Simulation summary

Calculations on Sn$_{2}$P$_{2}$S$_{6}$ (tin thiohypodiphosphate) [P2$_{1}$/c] with r2SCAN meta-GGA yield a calculated E$_{g}$ of 2.02 eV. With r2SCAN+rVV10, we obtain for SrLaO [C2/m] a calculated E$_{g}$ of 0.00 eV. Calculations on LiH$_{2}$PO$_{3}$ (lithium dihydrogen phosphite) [Pna2$_{1}$] with r2SCAN meta-GGA yield a calculated E$_{g}$ of 7.77 eV. Calculations on LiGaO2 [Pna21] with r2SCAN meta-GGA yield a calculated E$_{g}$ of 3.97 eV. Measurements on it find a band gap of 5.6 eV (orthorhombic). Calculations on Mn$_{3}$Si$_{2}$Te$_{6}$ (manganese silicon telluride) [P$\bar{3}$1c] with r2SCAN+rVV10 yield a calculated E$_{g}$ of 0.61 eV. With r2SCAN meta-GGA, we obtain for Sr$_{3}$GdRhO$_{6}$ [R$\bar{3}$c] a calculated E$_{g}$ of 2.48 eV. Calculations on Pd$_{7}$P$_{3}$ [R$\bar{3}$] with r2SCAN meta-GGA yield a calculated E$_{g}$ of 0.00 eV. In the lab, Pd7P3 (R-3) shows a band gap of 0 eV (rhombohedral, a metal, no gap). Calculations on FePtSbO6 [P-31c] with r2SCAN+U yield a calculated E$_{g}$ of 1.57 eV. With r2SCAN meta-GGA, we obtain for LiBaZr$_{2}$F$_{11}$ [I4/m] a calculated E$_{g}$ of 6.72 eV. With r2SCAN meta-GGA, we obtain for Na$_{2}$Ga$_{2}$GeS$_{6}$ [Fdd2] a calculated E$_{g}$ of 3.25 eV. In experiments on it, the band gap is 3.29 eV (orthorhombic). With r2SCAN+rVV10, we obtain for pyrargyrite (silver thioantimonite) a calculated E$_{g}$ of 0.93 eV. Experimentally, it has a band gap of 1.8 eV (pyrargyrite). Calculations on Sr4CaTe5 [I4/mmm] with r2SCAN+rVV10 yield a calculated E$_{g}$ of 2.03 eV. Calculations on PtGeSe4 [C2/m] with r2SCAN+rVV10 yield a calculated E$_{g}$ of 0.71 eV. Calculations on Ca$_{2}$In$_{2}$O$_{5}$ [Ima2] with r2SCAN meta-GGA yield a calculated E$_{g}$ of 1.52 eV. Calculations on YInO3 [Pnma] with r2SCAN meta-GGA yield a calculated E$_{g}$ of 3.43 eV. As measured, YInO3 (P63cm) has a band gap of 3.8 eV (powder, diffuse reflectance edge). With r2SCAN meta-GGA, we obtain for Ba$_{3}$ZrTi$_{2}$O$_{9}$ [P$\bar{3}$m1] a calculated E$_{g}$ of 2.55 eV. Calculations on Pt$_{2}$SnS$_{6}$ [C2/m] with r2SCAN+rVV10 yield a calculated E$_{g}$ of 1.40 eV. Calculations on Na$_{2}$LiGaAs$_{2}$ [Cmce] with r2SCAN meta-GGA yield a calculated E$_{g}$ of 1.33 eV. With r2SCAN+U, we obtain for Zr$_{11}$VO$_{24}$ [P1] a calculated E$_{g}$ of 1.74 eV. With r2SCAN+U, we obtain for InGaVF$_{6}$ [P312] a calculated E$_{g}$ of 2.22 eV. Calculations on Sr$_{3}$CaHf$_{4}$O$_{12}$ [Pm] with r2SCAN meta-GGA yield a calculated E$_{g}$ of 4.82 eV. With r2SCAN+rVV10, we obtain for NaB(OH)$_{4}$ (sodium tetrahydroxyborate) [P2$_{1}$/c] a calculated E$_{g}$ of 5.78 eV. Calculations on BaPd$_{2}$As$_{2}$ [P4/mmm] with r2SCAN meta-GGA yield a calculated E$_{g}$ of 0.00 eV. Experimentally, it has a band gap of 0 eV (a metal, no gap). With r2SCAN+U, we obtain for maricite NaNiPO4 [Pnma] a calculated E$_{g}$ of 3.78 eV.